First-principles data

Task: estimate the r2SCAN result for VNbC2 (P-6m2, No. 187) (keeping the TaNbC2 lattice).
Answer: resistivity times mean free path, ρλ (in the basal plane) 11.65 10⁻¹⁶ Ω m² and resistivity times mean free path, ρλ (along c) 6.601 10⁻¹⁶ Ω m²

Task: estimate the r2SCAN result for W4TaN5 (P-6m2, No. 187).
Answer: density of states within about 0.2 eV of the Fermi level 0.411 states/eV per atom

Q: What does HSE12s give for Sc4In3N7 (R3m, No. 160)?
A: The volume is 11.7 Å³ per atom.

Q: What does r2SCAN give for Ba4AsSe2Br (P2/m, No. 10)?
A: The lowest optical phonon at the zone centre (negative if imaginary) is 51.19 cm⁻¹.

Q: What does PBEsol give for Na4HgP2 (R-3m, No. 166)?
A: The lowest optical phonon at the zone centre (negative if imaginary) is 40.07 cm⁻¹, the mean lattice thermal conductivity at 300 K is 1.943 W/(m K), the lattice thermal conductivity across the c axis at 300 K is 2.042 W/(m K), the lattice thermal conductivity along the c axis at 300 K is 1.745 W/(m K) and the mean lattice thermal conductivity at 300 K with a single isotope of each element is 1.946 W/(m K).

Q: What does PBEsol give for aluminum monophosphide (P4_2/mnm, No. 136) (ε_biax = +1.5% in the (100) plane) (remark: without LO-TO splitting)?
A: The top optical phonon is 449 cm⁻¹.

Q: What does HSE06 give for YAu2Ga3 (P6/mmm, No. 191)?
A: The density of states within about 0.2 eV of the Fermi level is 0.250 states/eV per atom.

Task: estimate the HSE06 result for InAl3N2As2 (P3m1, No. 156) (ε_biax = -1% in the (11-20) plane).
Answer: computed band gap 0.00 eV

Task: estimate the LDA result for CsRbTe (F-43m, No. 216) (remark: without LO-TO splitting).
Answer: top optical phonon 91 cm⁻¹

Q: What does PET-OMAD-S (machine-learned potential) give for CrB-type calcium monosilicide?
A: The shear modulus (Hill average) is 41.01 GPa, the Young's modulus (Hill average) is 98.13 GPa, the Poisson's ratio (Hill average) is 0.197, the longitudinal speed of sound in a polycrystal is 6.644 km/s, the transverse speed of sound in a polycrystal is 4.083 km/s and the elastic Debye temperature is 471.7 K.

Q: What does r2SCAN give for CdZn3O4 (R3m) (-1.6% biaxial strain in the (11-20) plane)?
A: The lowest optical phonon at the zone centre (negative if imaginary) is 35.96 cm⁻¹.

Q: What does Hartree-Fock give for CuZn2GaTe4 (I-42m, No. 121) (ε_biax = -1.6% in the (100) plane)?
A: The volume is 31.2 Å³ per atom.

Q: What does HSE06 give for Li4CaSb2 (R-3m, No. 166)?
A: The computed band gap is 1.20 eV.

Q: What does PBEsol give for Cu2NiPt (P4/mmm, No. 123)?
A: The elastic constant C33 is 262.8 GPa, the elastic constant C44 is 103.1 GPa, the Poisson's ratio (Hill average) is 0.352, the longitudinal speed of sound in a polycrystal is 4.836 km/s, the transverse speed of sound in a polycrystal is 2.308 km/s and the elastic Debye temperature is 336.8 K.

Q: What does PBEsol give for Ti2InN (R-3m, No. 166)?
A: The lowest optical phonon at the zone centre (negative if imaginary) is 105.2 cm⁻¹.

Q: What does PET-OMat-S (machine-learned potential) give for Nb3VNi4 (I4mm, No. 107)?
A: The transverse speed of sound in a polycrystal is 2.380 km/s and the elastic Debye temperature is 331.3 K.

Q: What does LDA give for In2GaTe3 (P-3m1) (+1% biaxial strain in the (0001) plane)?
A: The density of states within about 0.2 eV of the Fermi level is 0.402 states/eV per atom.

Q: What does r2SCAN give for HgSiN2 (I-42d, No. 122)?
A: The elastic constant C33 is 247.8 GPa, the elastic constant C44 is 120.8 GPa, the Poisson's ratio (Hill average) is 0.301, the longitudinal speed of sound in a polycrystal is 5.903 km/s, the transverse speed of sound in a polycrystal is 3.149 km/s and the elastic Debye temperature is 454.7 K.

Q: What does HSE06 give for SrAu2Si2 (I4/mmm, No. 139) (keeping the SrCu2Si2 lattice)?
A: The density of states within about 0.2 eV of the Fermi level is 0.216 states/eV per atom.

Task: estimate the PBEsol result for In3AsS3 (Cm).
Answer: bulk modulus 26 GPa

Q: What does PBEsol give for Cd2Zn3S2Se3 (R3m, No. 160)?
A: The volume is 23.2 Å³ per atom.

Task: estimate the PBEsol result for Pd3AgCu2 (P-3m1, No. 164).
Answer: bulk modulus 176 GPa

Task: estimate the r2SCAN result for BaPt3Ag2 (P6/mmm, No. 191).
Answer: density of states within about 0.2 eV of the Fermi level 0.302 states/eV per atom

Task: estimate the PBEsol result for MgIn3O (Pm-3m, No. 221).
Answer: volume 22.0 Å³ per atom

Q: What does PBEsol give for LiYSe2 (R-3m, No. 166) (remark: doubtful)?
A: The mean lattice thermal conductivity at 300 K is 2.413 W/(m K), the lattice thermal conductivity across the c axis at 300 K is 3.010 W/(m K) and the mean lattice thermal conductivity at 300 K with a single isotope of each element is 2.446 W/(m K).

Q: What does HSE06 give for MgCd2HgSe4 (I-42m, No. 121) (ε_biax = -2.4% in the (001) plane)?
A: The strain normal to the (001) plane is 3.220 %.

Task: estimate the HISS result for Ba2Sc2AsP (Imma, No. 74).
Answer: density of states within about 0.4 eV of the Fermi level 0.471 states/eV per atom and energy of mixing from BaScAs and BaScP in the P4/nmm structure 2.499 meV/atom

Task: estimate the B3LYP+SOC result for PbZnSeTe (R3m) (on the lattice of HgZnSeTe).
Answer: computed band gap 1.44 eV

Task: estimate the PBEsol result for zincblende magnesium monosulfide.
Answer: shear modulus (Hill average) 18.25 GPa, Young's modulus (Hill average) 49.59 GPa, elastic constant C11 71.29 GPa, elastic constant C12 52.03 GPa and elastic constant C44 27.96 GPa

Q: What does PBEsol give for rhombohedral BaTiO3 (R3m) (+1.5% uniaxial strain along [11-20])?
A: The lowest optical phonon at the zone centre (negative if imaginary) is 74.62 cm⁻¹, the mean electronic relative permittivity is 5.943 and the long-wavelength refractive index (mean over directions) is 2.438.
Experiment gives unstrained BaTiO3 (phase not stated) a refractive index of 2.4 (single crystal, at 589 nm, described as isotropic). Experiment gives unstrained BaTiO3 (tetragonal perovskite, P4mm) an electronic permittivity of 5.3 (single crystal, ellipsometry).

Task: estimate the PBEsol result for silver tantalate (C2/m, No. 12) (ε_biax = -0.8% in the (010) plane) (remark: without LO-TO splitting).
Answer: top optical phonon 918 cm⁻¹

Task: estimate the PBEsol result for AlB2-type CrB2 (P6/mmm).
Answer: density of states within about 0.2 eV of the Fermi level 0.862 states/eV per atom, mean Fermi velocity 2.708 10⁵ m/s, spin polarisation near the Fermi level 56.24 % and largest spin moment on one atom 0.544 μB
Experiment gives it an ordered moment of 0.5 μB (hexagonal C32 (AlB2-type), single crystal, for Cr, neutron scattering).